When ordered In0.75Ga0.25P in Cmmm is calculated with PET-MAD-S 1.6 (machine-learned potential), the volume is 20 Å³ per atom.

When Mo4Se5S3 in Cm is calculated with GFN1-xTB (tight binding), the volume is 19 Å³ per atom.

When ordered HfTa0.5Nb0.5C2 in Cmmm is calculated with PET-MAD-S 1.6 (machine-learned potential), the volume is 12 Å³ per atom.

We ran DFT-PBE on AuIn2 in P-3m1 and found that its volume is 24 Å³ per atom. In experiments on AuIn2 (Fm-3m), the volume is 22.91 Å³/atom (diffraction).

When Li2AgIn in Fm-3m is calculated with DFT-PBEsol, the volume is 16 Å³ per atom. Measurements on Li2AgIn (F-43m) find a volume of 17.74 Å³/atom (diffraction).

When Ga in Cmce (P = 8 GPa) is calculated with PET-OMat-S (machine-learned potential), the volume is 18 Å³ per atom. Experimentally, Ga (Cmce) at ambient pressure has a volume of 19.59 Å³/atom (diffraction).

When Ag3Cu3Sn2 in Pmm2 (P = 5 GPa) is calculated with DFT-PBEsol, the volume is 15 Å³ per atom.

We ran SevenNet-0+D3(BJ) (machine-learned potential) on ordered Ga0.75Al0.25As in P3m1 (uniaxial [0001] strain of +1.2%) and found that its volume is 23 Å³ per atom.

When YTaO4 in P-4m2 is calculated with MACE-MPA-0 (machine-learned potential), the volume is 12 Å³ per atom. Experiment gives YTaO4 (P2/c) a volume of 12.21 Å³/atom (diffraction).

We ran DFT-PBEsol on MnFeNi6 in Fm-3m (-1.5% biaxial strain in the (001) plane) and found that its volume is 11 Å³ per atom.

When ordered Ba0.5Sr0.5HfO3 in P4/mmm (P4/mmm chemical order, 67% hetero-pairs) is calculated with MACE-MPA-0 (machine-learned potential), the volume is 15 Å³ per atom.

We ran DFT-PBEsol on ZnS in R3m and found that its volume is 19 Å³ per atom. In experiments on ZnS (P63mc), the volume is 19.81 Å³/atom (diffraction).

We ran DFT-PBEsol on Zr3Ge3N8 in R3 ((0001) biaxial strain, ε = -2%) and found that its volume is 12 Å³ per atom.

When Cd3Se2Te in Imm2 is calculated with DFT-PBEsol, the volume is 30 Å³ per atom.

When InBN2 in P-4m2 (uniaxial [110] strain of +1%) is calculated with DFT-PBE, the volume is 10 Å³ per atom.

We ran DFT-PBEsol on InGaNAs in R3m (uniaxial [11-20] strain of -1.5%) and found that its volume is 19 Å³ per atom.